* tetragonal HfZr2Ru3 (space group P4/mmm), -4.5% uniaxial strain along [001], other dimensions held: DFT-HSE06 (remark: without LO-TO splitting) highest-frequency Γ mode without LO–TO splitting 306 cm⁻¹
* monoclinic ordered Na0.5Li0.5AuF4 (space group C2/m): DFT-PBEsol (remark: without LO-TO splitting) highest-frequency Γ mode without LO–TO splitting 597 cm⁻¹
* orthorhombic ZnInNO (space group Pmc2_1): DFT-PBEsol (remark: without LO-TO splitting) highest-frequency Γ mode without LO–TO splitting 595 cm⁻¹
* trigonal Li3YSc2S3Te3 (space group P31m), -0.8% biaxial strain in the (10-10) plane: DFT-r2SCAN (remark: without LO-TO splitting) highest-frequency Γ mode without LO–TO splitting 400 cm⁻¹
* orthorhombic ordered In0.75Ga0.25P0.75As0.25 (space group Amm2), +2% biaxial strain in the (001) plane: DFT-PBEsol (remark: without LO-TO splitting) highest-frequency Γ mode without LO–TO splitting 323 cm⁻¹
* cubic MgRuCuSn (space group F-43m): BEEF-vdW (remark: without LO-TO splitting) highest-frequency Γ mode without LO–TO splitting 263 cm⁻¹
* monoclinic ordered CaSn0.5Ge0.5Se2 (space group P2/m), -2.25% biaxial strain in the (001) plane: DFT-r2SCAN (remark: without LO-TO splitting) highest-frequency Γ mode without LO–TO splitting 228 cm⁻¹
* orthorhombic ZrMoS4 (space group Pmmn): HSE06+D3(BJ) (remark: without LO-TO splitting) highest-frequency Γ mode without LO–TO splitting 430 cm⁻¹
* cubic TiNbV4 (space group F-43m): DFT-r2SCAN (remark: without LO-TO splitting) highest-frequency Γ mode without LO–TO splitting 331 cm⁻¹
* PdCoO2 delafossite, -1.2% biaxial strain in the (0001) plane: vdW-DF2 (remark: without LO-TO splitting) highest-frequency Γ mode without LO–TO splitting 632 cm⁻¹; vs experimental value: unstrained PdCoO2 (delafossite, R-3m): highest zone-centre phonon = 730 cm⁻¹ (single crystal)
* monoclinic Ta2PdAuAl2 (space group C2/m): HSE03 (remark: without LO-TO splitting) highest-frequency Γ mode without LO–TO splitting 481 cm⁻¹
* cubic MnAu2Ga (space group Fm-3m), +2.4% uniaxial strain along [110], other dimensions held: MACE-MPA-0 (machine-learned potential) (remark: without LO-TO splitting) highest-frequency Γ mode without LO–TO splitting 150 cm⁻¹